Simulation summary

MgCdCo2O4 (space group R3m) | DFT (PBEsol) (remark: not the ground state) | formation energy from the elements -1.17 eV per atom
Cl4KO2RbRu (space group I-4m2) | r²SCAN+D3(BJ) (remark: without LO-TO splitting) | ω_max(Γ) 909 1/cm
Bi2O2Sr5 (space group P4/mmm) | DFT (PBEsol) | CBM effective mass 0.16 m0
OSr3Y (space group Pm-3m) | SevenNet-l3i5 (machine-learned potential) | formation energy from the elements -0.85 eV per atom
LiCuGa2Se4 (space group I-42m), +1% uniaxial strain along [100] | hybrid DFT (HSE06) | lattice constant c 11.69 Å | ρ 4.834 g/cm^3 | mean nearest-neighbour (NN) spacing 2.443 Å | shortest Li–neighbor distance in the first coordination shell 2.485 Å | longest Li bond length in the first coordination shell 2.485 Å | average strain perpendicular to the loading direction -0.371 %
cubic inverse perovskite Ca3GeO | r²SCAN+rVV10 | mean atomic volume 20.6 Å³ per atom; vs measured: volume 21.14 Å³/atom (diffraction)
AsBeRb (space group P-6m2) | revPBE0 | calculated E_gap 2.30 eV
AsBCa3O3 (space group P63/mmc) | DFT (LDA) (remark: doubtful) | CBM effective mass 0.27 m0
WAu2Ag (space group P4/mmm) | DFT (PBEsol) | C13 168.4 GPa | C33 221.7 GPa | C44 70.90 GPa | unscreened plasma energy averaged over polarisation directions 5.972 eV | ħω_p,ab 6.678 eV | ωp ∥ c 4.218 eV
AuRbS2 (space group Pmmm), lattice parameters set to KAuS2 values | DFT (PBEsol) | calculated E_gap 0.25 eV
SrMg4 (space group Fmmm) | DFT (r2SCAN) | density of states N(E) averaged over approximately EF ± 0.4 eV 0.600 states/eV per atom | frequency of the highest optical mode at Γ in the computed cell 273.2 1/cm
LiHgBr3 (space group C2/m), -0.5% biaxial strain in the (001) plane | PBEsol+D3(BJ) | strain energy per atom 0.114 meV atom⁻¹ | mean in-plane normal stress in the tension-positive convention -0.150 GPa